Computed values

Within PBEsol, Ba2CuO2Br (space group R-3m) (on the lattice of Sr2CuO2Br) is found to have an average distance from each atom to its closest neighbor of 2.221 Å and an average distance from the Ba site to its 3 nearest neighbors of 2.429 Å.
Within PBEsol, orthorhombic ScInAlN$_{3}$ (space group Imm2) is found to have a harmonic mean of the directional hole effective masses of 0.515 mₑ.
rhombohedral RbO$_{3}$Br (space group R3m) was studied in r2SCAN, where its lowest zone-center optical phonon frequency (negative if imaginary) equals 78.66 1/cm.
hexagonal In$_{2}$SbBr (space group P-6m2) was studied in PBE+D3(BJ), where its ΔE$_{f}$ equals -0.14 eV/atom.
Within optB88-vdW, hexagonal InGaTe$_{2}$ (space group P-6m2) is found to have a ΔE$_{f}$ of -0.34 eV/atom.
Experimentally, BiTaO4 (P-1) has a band gap of 3.06 eV (powder, UV-vis diffuse reflectance). orthorhombic bismuth tantalate (space group Cmmm) was studied in HSEsol, where its calculated smallest valence-to-conduction band gap at the same k-point equals 2.800 eV.
Li2ZnCrF7 (space group Ima2) was studied in PBE+U, where its magnetization M equals 0.27 μB per atom.
trigonal YScAlN$_{3}$ (space group P3m1) was studied in PBEsol, where its compression modulus equals 203 GPa.
Within PBEsol, monoclinic PdNi$_{3}$Si$_{4}$ (space group Pm) is found to have a Si-site bond distance averaged over the first neighbor shell of 2.414 Å.
tetragonal Pb$_{3}$Si (space group P-4m2) was studied in SevenNet-0 (machine-learned potential) (remark: doubtful: it relaxed to a cell whose proportions differ from the given one's by over 8%), where its polycrystalline shear modulus in the Voigt-Reuss-Hill approximation equals 3.83 GPa, its VRH Young's modulus equals 11.00 GPa, its C11 equals 30.38 GPa, its C12 equals 23.78 GPa, its C13 equals 27.75 GPa and its C33 equals 42.38 GPa.
Within HSE06@PBE, monoclinic In$_{2}$GeSiO$_{7}$ (space group Cm) is found to have a calculated VBM–CBM gap of 4.24 eV.
monoclinic NbPtS$_{4}$ (space group P2/m) was studied in PBE+D3(BJ) (remark: without LO-TO splitting), where its highest optical phonon frequency at Γ equals 336 1/cm.
YScB2O6 (space group R-3) (+3% biaxial strain in the (0001) plane) was studied in r2SCAN, where its cell volume per atom equals 11.2 A^3/atom.
Within r2SCAN, orthorhombic RhIrO$_{4}$ (space group Cmmm) (at p = 4 GPa) is found to have a cell volume per atom of 10.4 A^3/atom.
tetragonal B$_{2}$NP (space group P-4m2) was studied in MACE-MPA-0 (machine-learned potential) (remark: doubtful: it relaxed to a cell whose proportions differ from the given one's by over 8%), where its C44 equals 133.8 GPa, its polycrystalline Poisson's ratio ν (Hill average) equals 0.272, its Vickers hardness (empirical model) equals 13.50 GPa, its polycrystalline P-wave velocity equals 9.544 km/s, its polycrystalline transverse sound velocity equals 5.339 km/s and its Debye characteristic temperature from elastic data equals 856.6 K.
orthorhombic LaGdW$_{2}$N$_{6}$ (space group Amm2) was studied in PBE+U, where its lattice parameter along the a axis equals 3.873 Å, its lattice constant b equals 7.795 Å and its unit-cell edge length c equals 8.822 Å.